DFT results

Formula	Symmetry	measured	Method	Result
ScRuRh2B	P4/mmm	-	r²SCAN	absorption of a small sphere in water (400 to 700 nm) 8.0 μm²/μm³; absorption of a small sphere in water (700 to 1350 nm) 5.6 μm²/μm³
PaOSBr	R3m	-	r²SCAN+rVV10	hole mass (in the ab plane) 1.3 m_e; hole mass (along c) 2.9 m_e
FePt	Pmma	FePt (P4/mmm): formation enthalpy = -45.9 kJ/mol (give or take 0.02)	r²SCAN	formation energy -0.30 eV per atom
V₅WRu₄	P4/mmm	-	r²SCAN	formation energy -0.28 eV per atom
KLi₂CrH₆	Pnnm	-	r²SCAN	electron mass (along c) 2.2 m_e; electron mass (along a) 2.5 m_e; electron mass (along b) 9.6 m_e
Y₃Cu₈Zn₃	Immm	-	r²SCAN	formation energy -0.24 eV per atom
Sr₂Cu₃AgAs₄	P4̄m2	-	r²SCAN	electrons per atom (filled shells, As 4p) 4.2; band centre from the Fermi level (filled shells, As 4p) -3.19 eV
SrMg₈Ir₄	I4/mmm	-	r²SCAN	mean Bader charge (Sr) 1.28 e; mean Bader charge (Mg) 1.42 e; mean Bader charge (Ir) -3.17 e
LaNiGe2	Cmmm	-	r²SCAN	unscreened plasma energy of free electrons 3.87 eV; least unscreened plasma energy over polarisations 2.16 eV; lowest plasmon 14.83 eV; plasmonic quality −ε1/ε2 at 633 nm 0.05; sunlight absorbed by an opaque piece 45 %; daylight through a 10 nm film 29 %
C₄H₁₂Cu₃Mo₂N₂O₁₀	P1̄	-	r²SCAN+U+rVV10	formation energy -0.80 eV per atom
CsMnZrSe₃	Cmcm	-	HSE	theoretical gap of one spin 1.66 eV
CHN₅O₂	P2₁	-	r²SCAN+rVV10 shifted to the HSE06 gap	refractive index at 589 nm (at 5° from c) 1.70; refractive index at 589 nm (along b) 1.81; refractive index at 589 nm (nearly perpendicular to the bc plane) 1.82